Crystal; Symmetry; System; Method; Remark; Result; measured
W3Si4As2; I4/mmm; -; r2SCAN+rVV10; -; volume 15.3 Å³ per atom; -
Fe2Co6Al17Ge3; Amm2; (100) surface plane; r2SCAN meta-GGA; on the second side of (100), O next to Al, H to Al and Co; "barrier to splitting adsorbed H2O in r2SCAN 0.20 eV; transition-state energy for splitting H2O in r2SCAN -0.56 eV"; -
M'-YTaO4; P2/c; -; r2SCAN meta-GGA; -; formation energy -3.57 eV per atom; formation enthalpy -2067 kJ/mol (M' monoclinic, powder, 298 K, oxide melt solution calorimetry with literature oxide enthalpies)
Ti15P2S31; R3m; -; HSE06+D3; -; theoretical band gap 0.09 eV; -